First-principles data

| crystal | symmetry | system | method | remark | result | expt. |
|---|---|---|---|---|---|---|
| HgZn4S5 | R3m, #160 | - | PBE | - | electron effective mass 0.14 m₀ | - |
| Ge5Si3 | P3m1 | +1.6% uniaxial strain along [1-100], other dimensions held | PBE0 | - | calculated electronic band gap 1.52 eV | - |
| Hg2SeTe | P3m1 | -2.4% uniaxial strain along [11-20] | LDA | - | calculated electronic band gap 0.00 eV | - |
| SnS | Pnma, #62 | uniaxial strain ε = +1% along [001] | HSE06@PBE | - | calculated smallest direct gap 1.243 eV | unstrained SnS (orthorhombic puckered-layer (Pmcn), Pnma): smallest direct gap 1.28 eV (300 K, polarized reflection/transmission) |
| CrMnSe2 | Imm2, #44 | same cell size and shape as CrMnTe2 | PBE | - | magnetic moment 2.12 μB per atom | - |
| PbHfCSn | P3m1, #156 | - | rev-vdW-DF2 | - | DOS within ~0.4 eV of EF 0.443 states/eV per atom | - |
| B2 HfRu | Pm-3m | -3% biaxial strain in the (110) plane | MACE-MPA-0 (machine-learned potential) | - | lowest optical phonon frequency at Γ (imaginary shown as negative) 141.8 1/cm | - |
| CdAs | Pbca, #61 | (001)-plane biaxial strain: -0.8% | HSE06@PBE | - | calculated smallest direct gap 1.016 eV | - |
| Nb2O5 | Pmmn | - | r2SCAN+rVV10 | - | calculated smallest direct gap 3.420 eV | Nb2O5 (orthorhombic, Pbam): band gap 3.5 eV |
| AlTaSe4 | P-6m2, #187 | - | PBE+D3(BJ) | doubtful | DOS within ~0.4 eV of EF 0.686 states/eV per atom | - |
| GeSiO4 | Cmmm | +1% uniaxial strain along [010] | PBE | - | cell volume per atom 8.9 Å³/atom | - |
| Hf3Zr3Ti2O16 | C2 | - | PBE0 | - | calculated electronic band gap 5.79 eV | - |
| alpha-GeTe | - | - | LDA | - | cell volume per atom 25.7 Å³/atom | GeTe (Fm-3m): volume 27.16 Å³/atom (diffraction) |
| InAlGa2As2Bi2 | Pm, #6 | shear strain of +2.4% between the [001] and [010] directions | PBE | - | calculated electronic band gap 0.00 eV | - |
| AlSi2NbO8 | I-4m2, #119 | - | LDA | - | calculated electronic band gap 3.02 eV | - |
| NbRuB | P-62m, #189 | uniaxial strain ε = -3% along [11-20] | PBE | - | a 6.264 angstrom; cell parameter along the c axis 3.292 angstrom; mass density 9.272 g/cm³; mean nearest-neighbor separation 2.348 angstrom; shortest Ru–X distance (X in the first shell) 2.224 angstrom; maximum first-shell Ru–neighbour separation r_max 2.808 angstrom | - |